Computed values

crystal & symmetry & case & theory & remark & result & experiment \\
\hline
inverse spinel CuFe2O4 & Imma & - & B3LYP & - & electronic permittivity 6.09 & - \\
KSb5S8 & Pc & - & r2SCAN0 & - & formation energy -0.48 eV/atom & - \\
cubic double perovskite Ba2MgWO6 & - & - & HSE06 & - & calculated band gap 4.41 eV & - \\
Cr3Si-type Mo3Al & - & - & r2SCAN-L & - & lattice constant a 4.958 Å & a = 4.95 Å (A15) \\
LaVO4 (lanthanum vanadium oxide) & P2_1/c & - & r2SCAN & the highest polar mode's & TO phonon at Γ 884 cm⁻¹ & - \\
eitelite Na2Mg(CO3)2 & - & - & optB88-vdW, Reuss's bound, as under hydrostatic pressure & - & bulk modulus 72 GPa & bulk modulus = 68.6 GPa (single crystal, synchrotron single-crystal XRD in a diamond-anvil cell) \\
Ag4V2O7 (silver vanadium oxide) & Pbca & on the r2SCAN structure & PBE0 & - & calculated least direct gap 3.48 eV & - \\
Hf-Au compound HfAu3 & Pmmn & - & PET-OMat (a learned potential that was trained on PBE), at its own relaxed structure and not DFT's & - & volume 18.3 Å³/atom & - \\